Computed values

Within MS1, Ti-site Se in orthorhombic perovskite BaO₃Ti (1/6 substitution) (remark: doubtful: it includes the strain energy of another functional's geometry) is found to have a substitution energy of 7.89 eV. The (110) surface of W2Cr [I4/mmm] (10.8 Å film) was studied in HSEsol, where its calculated band gap equals 0.00 eV. Within HISS, a (010)-cut slab of InPt₅ (~8 Å slab cut parallel to {110} of the cubic parent structure, with Au occupying the outermost Pt sites) is found to have a calculated band gap of 0.00 eV. Within HSE12, Ca-site Zr (next to 4 Au and 3 Pt) in orthorhombic AuCa₂Pt [No. 38] (1/12 substitution) is found to have a density of states within about 0.4 eV of the Fermi level of 0.329 states/eV per atom. Within HISS, triclinic CaIn₄NaNi₄ [No. 2] is found to have a density of states within about 0.4 eV of the Fermi level of 0.343 states/eV per atom, a highest zone-centre vibration of the computed cell of 231.5 cm⁻¹ and an energy of mixing from NaNi2In2 and CaNi2In2 in the C2/m structure of 1.385 meV/atom. monoclinic CoSi₂Y₂ [No. 12] was studied in r²SCAN, where its magnetic moment equals 0.27 μB per atom. In experiments on O2Sn (P42/mnm), the volume is 11.92 Å³/atom (diffraction). Within LDA, cubic O₂Sn [No. 227] is found to have a volume of 14.8 Å³ per atom. Se substituting for P (site 2 of 2) in InAl3PAs3 [Pm] (1 in 4) was studied in SCAN, where its calculated widest gap near the Fermi level equals 1.498 eV and its calculated gap between filled and empty levels equals 0.000 eV. Pt2Pd9Cu [P4/mmm] was studied in PBEsol, where its elastic constant C33 equals 265.5 GPa, its elastic constant C44 equals 86.50 GPa and its Poisson's ratio (Hill average) equals 0.368. Within rev-vdW-DF2, Si-site In in trigonal Sc₃Si₂Zn₄ [No. 157] (1/6 substitution) (remark: doubtful: it includes the strain energy of another functional's geometry) is found to have a substitution energy of 1.06 eV. Within PBEsol, a neutral Tl interstitial in RbTlC2O6 [R-3] (30-atom cell) is found to have a net spin moment of the cell of 0.995 μB and a largest spin moment on one atom of 0.206 μB. Within PBEsol, the (110) surface of Ni4ZnAl3 [P4/mmm] (4.0 Å film) (remark: doubtful) is found to have a density of states within about 0.2 eV of the Fermi level of 0.646 states/eV per atom. Within r²SCAN, the (110) surface of monoclinic ordered PbSe₀.₅Te₀.₅ [No. 10] (7.7 Å thick film) is found to have an ionization energy of 5.06 eV. Within rMS-RPBEl, tetragonal AlAu [No. 129] is found to have a density of states within about 0.2 eV of the Fermi level of 0.272 states/eV per atom and a mean Fermi velocity of 8.323 10⁵ m/s. The (010) surface of monoclinic AlIn₂Sb₃ [No. 8] (8.6 Å thick film) was studied in PET-OMat-S (machine-learned potential), where its surface energy equals 0.30 J/m². rhombohedral Mo₆Ni₇ [No. 166] was studied in r²SCAN+rVV10, where its volume equals 12.5 Å³ per atom. Within LDA, tetragonal Fe₄Ge₂Zr [No. 136] (remark: doubtful: it includes the strain energy of another functional's geometry) is found to have a formation energy of -0.33 eV per atom. D022 Pd₃Ta was studied in r²SCAN+rVV10, where its density of states within about 0.4 eV of the Fermi level equals 0.366 states/eV per atom. Ru-site Au (8-fold site) in tetragonal Al₂NbRhRu₂ [No. 99] (1/8 substitution) was studied in mBEEF (remark: doubtful: it includes the strain energy of another functional's geometry), where its substitution energy equals 0.48 eV. monoclinic Cu₂S₅Sb₂ [No. 12] was studied in OFR2, where its calculated band gap equals 0.00 eV. In-site Sc in wolframite InO₄Ta [No. 13] (1/4 substitution) was studied in HSE06, where its calculated widest gap near the Fermi level equals 5.356 eV and its calculated gap between filled and empty levels equals 5.356 eV. The (100) surface of tetragonal Hf₂NNiZn [No. 129] (8.5 Å thick film) was studied in r²SCAN+SOC, where its calculated band gap equals 0.00 eV. Cr-site Co in tetragonal Cr₂InS₄ [No. 141] (1/8 substitution) was studied in r²SCAN, where its density of states within about 0.4 eV of the Fermi level equals 0.343 states/eV per atom, its spin polarisation near the Fermi level equals 49.91 %, its net spin moment of the cell equals 24.48 μB and its largest spin moment on one atom equals 3.168 μB. A (110)-cut slab of BaInSr (thickness of about 14 Å, with substitution of the outermost Ba by Ca) was studied in PBEsol, where its mean distance to the nearest neighbour equals 3.371 Å, its height between the outermost atoms equals 11.38 Å and its distance from a replaced site to the nearest atom of the rest of the film equals 3.245 Å. Neutral antisite Ga on the Mn sublattice in tetragonal Cr₃Ga₂Mn [No. 99] (24 atoms/cell) was studied in r²SCAN (remark: doubtful), where its mean outward shift of the defect site's first shell of neighbours equals 0.024 Å and its largest shift of a host atom equals 0.141 Å. Within PBEsol, tetragonal BaSe₂Zn [No. 84] is found to have an elastic Debye temperature of 175.5 K. monoclinic AlB₂FeMn [No. 12] was studied in r²SCAN, where its density of states within about 0.4 eV of the Fermi level equals 0.471 states/eV per atom, its spin polarisation near the Fermi level equals -4.27 %, its largest spin moment on one atom equals 1.387 μB and its energy of mixing from Mn2AlB2 and Fe2AlB2 in the Cmmm structure equals 13.96 meV/atom. Experiment gives KN3 (I4/mcm) a formation enthalpy of 1.381 kJ/mol (thermochemical measurement). Within PBEsol, rhombohedral KN₃ [No. 166] is found to have a formation energy of -0.21 eV per atom. Within r²SCAN, monoclinic Al₂In₅NP₆ [No. 8] is found to have a lattice constant a of 17.30 Å, a lattice constant b of 3.992 Å, a lattice constant c of 9.815 Å and a β of the conventional cell of 111.5 °. Within PBEsol, the (11-20) surface of trigonal BiCsGaH [No. 156] (13.6 Å thick film) is found to have a surface energy of 0.34 J/m². Within rev-vdW-DF2, a neutral Ca-on-Al antisite in Ca2PtAl3 [R-3m] (24-atom cell, from the pure elements) (remark: doubtful: it includes the strain energy of another functional's geometry) is found to have a formation energy of 1.76 eV. Se-site S (next to 2 Ti and 1 Zr) in monoclinic ordered Zr₀.₅Ti₀.₅Se₂ [No. 10] (1/16 substitution) was studied in r²SCAN+D3(BJ), where its density of states within about 0.4 eV of the Fermi level equals 0.169 states/eV per atom.